Calculated properties

Crystal  Space group  Functional  Result  experimental value
HfZr4C4  I4/m  first-order quasi-harmonic phonons in HSE06 (with r2SCAN's k-mesh correction)  volume at 300 K with vibrations by HSE06 14.42 Å³ per atom; share of the positive part of the expansion at 300 K that modes with a negative Grüneisen parameter cancel, by HSE06 0.00 %  -
CaNi2Al  P63/mmc  first-order quasi-harmonic phonons in HSE06 (with r2SCAN's k-mesh correction)  volume at 300 K with vibrations by HSE06 18.17 Å³ per atom; share of the positive part of the expansion at 300 K that modes with a negative Grüneisen parameter cancel, by HSE06 1 %  -
chalcopyrite CuAlSe2  I-42d  first-order quasi-harmonic phonons in HSE06 (with r2SCAN's k-mesh correction)  volume at 300 K with vibrations by HSE06 22.16 Å³ per atom; share of the positive part of the expansion at 300 K that modes with a negative Grüneisen parameter cancel, by HSE06 7 %; thermal expansion along a at 300 K by HSE06 11.8 10⁻⁶/K; thermal expansion along b at 300 K by HSE06 11.8 10⁻⁶/K; thermal expansion along c at 300 K by HSE06 4.4 10⁻⁶/K; lowest thermal expansion in any direction at 300 K by HSE06 4.4 10⁻⁶/K  volume 21.54 Å³/atom (diffraction)
YbBr2  Pbcn  first-order quasi-harmonic phonons in HSE06 (with r2SCAN's k-mesh correction)  volume at 300 K with vibrations by HSE06 34.78 Å³ per atom; share of the positive part of the expansion at 300 K that modes with a negative Grüneisen parameter cancel, by HSE06 10 %  YbBr2 (Pnnm): volume 33.46 Å³/atom (diffraction)
rock-salt TiN  Fm-3m  first-order quasi-harmonic phonons in HSE06 (with r2SCAN's k-mesh correction)  volume at 300 K with vibrations by HSE06 9.41 Å³ per atom; share of the positive part of the expansion at 300 K that modes with a negative Grüneisen parameter cancel, by HSE06 0.00 %  volume 9.51 Å³/atom (diffraction)
SrMg2N2  P-3m1  first-order quasi-harmonic phonons in HSE06 (with r2SCAN's k-mesh correction)  volume at 300 K with vibrations by HSE06 14.46 Å³ per atom; share of the positive part of the expansion at 300 K that modes with a negative Grüneisen parameter cancel, by HSE06 0.00 %  -
Mg3SeS2  Cc  first-order quasi-harmonic phonons in HSE06 (with r2SCAN's k-mesh correction)  volume at 300 K with vibrations by HSE06 24.04 Å³ per atom; share of the positive part of the expansion at 300 K that modes with a negative Grüneisen parameter cancel, by HSE06 31 %  -